- K₂PbF₆ (P2₁/c): r2SCAN+rVV10 computed minimum direct band gap 4.32 eV
- FeF₂ (C2/m): PBE+U magnetization M 0.44 μB per atom; vs measured: FeF2 (amorphous): saturation moment per atom 1.3 μB (film, approximate; saturated at high field, below 21 K, magnetization)
- doubly ordered perovskite NaYNiWO₆: r2SCAN+U magnetization M 0.00 μB per atom
- Cr₃(BO₃)₂ (C2/m): r2SCAN+U magnetization M 0.00 μB per atom
- Ni(NH₃)₂Br₂ (Imm2): r2SCAN+rVV10 density 2.86 g/cm³, cohesive energy (E_coh) 3.38 eV per atom
- Rb₂TcI₆ (I4/m): r2SCAN+rVV10 enthalpy of formation -0.93 eV per atom
- K₄TiMn₂As₄ (P4̄2c): r2SCAN+rVV10 volume per atom 26.3 Å3/atom
- CaUO₄ (R3̄m): r2SCAN+rVV10 computed E_gap 2.54 eV
- LaI3 (Cmcm): TASK computed E_gap 2.89 eV; vs measured: band gap 3.3 eV
- Li10O3I4 (C2/m): DFT (PBE) volume per atom 18.1 Å3/atom
- LiSiBO₄ (I4̄): r2SCAN meta-GGA shear modulus μ 77 GPa, Young's modulus E 184 GPa
- V2SiO7 (I-4): DFT (PBE) volume per atom 29.9 Å3/atom
- AgMnF6 (P-1): DFT (PBE) volume per atom 14.0 Å3/atom
- LiBaInP₂ (Pmc2₁): DFT (PBE) density 4.40 g/cm³, energy relative to the most stable decomposition products -12 meV per atom, cohesive energy (E_coh) 3.30 eV per atom
- CoBe2 (Fd-3m): the learned potential PET-OMATPES, at its own relaxed structure and not DFT's MLIP-relaxed volume 9.10 Å3/atom, formation energy ΔEf with structures relaxed and evaluated by a machine-learned interatomic potential -0.011 eV per atom, MLIP energy above competing phases (MLIP-relaxed structures) 236 meV per atom
- Cs₄AuSbCl₁₀ (Cmmm): r2SCAN+rVV10 enthalpy of formation -1.64 eV per atom
- Li10Tl2S7 (Pmm2): r2SCAN+rVV10 density 3.44 g/cm³, energy relative to the most stable decomposition products 38 meV per atom, cohesive energy (E_coh) 3.46 eV per atom
- CsRbS (F4̄3m): G₀W₀@r2SCAN computed smallest vertical QP gap minus fundamental QP gap (G₀W₀ without e–h interaction) 0.48 eV
- GeAs (R3m): r2SCAN+D4 density 5.02 g/cm³, energy relative to the most stable decomposition products 164 meV per atom, Fermi-level density of states 0.16 per eV per atom; vs measured: GeAs (tetragonal high-pressure phase (distorted NaCl), quenched, I4mm): density 6.1 g/cm³ (X-ray density)
- GaTcI₄Cl₃ (P2₁/m): r2SCAN+rVV10 magnetization M 0.00 μB per atom
- Cs₂VF₆ (Cmcm): r2SCAN meta-GGA density 4.35 g/cm³, cohesive energy (E_coh) 4.50 eV per atom
- Cs2LiAuCl6 (I4/mmm): DD-r2SCANH with spin-orbit coupling DD-r²SCANH direct–fundamental gap difference Eg,dir − Eg 0.23 eV
- V₈N (P4₂/mnm): r2SCAN meta-GGA computed E_gap 0.00 eV
- Na₃Mn₂O₅ (P1̄): r2SCAN meta-GGA volume per atom 10.3 Å3/atom